crystal  space group  system  method  remark  result  measured
SnTe3  P4/mmm  -  PBEsol  -  lowest optical phonon at the zone centre (negative if imaginary) 40.06 cm⁻¹  -
Cu3W  Pm-3m, no. 221  on the lattice of WRu3  r²SCAN  -  lowest optical phonon at the zone centre (negative if imaginary) 92.89 cm⁻¹  -
Al3BAs2P2  Fmm2, no. 42  -  HSE06  -  density 3.300 g/cm³; mean distance to the nearest neighbour 2.179 Å; lattice constant a 7.553 Å; lattice constant b 7.605 Å; lattice constant c 10.64 Å; mean distance from B to its 4 nearest neighbours 2.064 Å  -
Zn2AgZr  Fm-3m, no. 225  -  r2SCAN+SOC  -  volume 16.6 Å³ per atom  -
Rb2Cs2OAt2  I4/mmm, no. 139  -  SG4  doubtful  hole mass (harmonic mean over directions) 1.491 m_e  -
Be3HgS3Se  R3m, no. 160  -  HSE06  -  calculated smallest direct gap 2.233 eV  -
cobalt monogermanide  Pnma, no. 62  -3% biaxial strain in the (010) plane, other dimensions held  HSE06  -  calculated band gap 0.00 eV  unstrained CoGe (P213): band gap = 0 eV (metallic, no gap)
Li5NCl2  R-3m, no. 166  -  LAK  doubtful: it includes the strain energy of another functional's geometry  formation energy -1.32 eV per atom  -
titanium diselenide  P6_3mc, no. 186  -1.6% biaxial strain in the (0001) plane  PBEsol+DMFT  -  calculated band gap 0.00 eV  unstrained TiSe2 (P-3m1): band gap = 0.07 eV
ordered Ta0.5Nb0.5WMo4  P-1, no. 2  -  PBEsol  without LO-TO splitting  highest zone-center phonon frequency 275 cm⁻¹  -
RbGeAs  P3m1, no. 156  on the lattice of KGeAs  HSE06  -  calculated smallest direct gap 0.569 eV  -
BaPt3Ag2  P6/mmm  on the lattice of BaPt3Cu2  HSE06  -  calculated band gap 0.00 eV  -